First-principles data

## Cd$_{3}$MgS$_{3}$Te (R3m)
HSE06 results
heat of formation: -0.88 eV/atom

## TaSi2C3 (Imm2)
r2SCAN results
remark: without LO-TO splitting
ω$_{max}$(Γ): 780 cm^-1

## Ba2MnTeO6 (Fm-3m)
r2SCAN results
remark: not the ground state
atomic volume: 13.9 Å^3/atom
observed: volume = 13.84 Å³/atom (100 K, diffraction)

## LaAlF$_{6}$ (R$\bar{3}$)
MGGAC results
remark: doubtful
hole effective mass m$_{h}$* harmonically averaged over directions: 7.158 m₀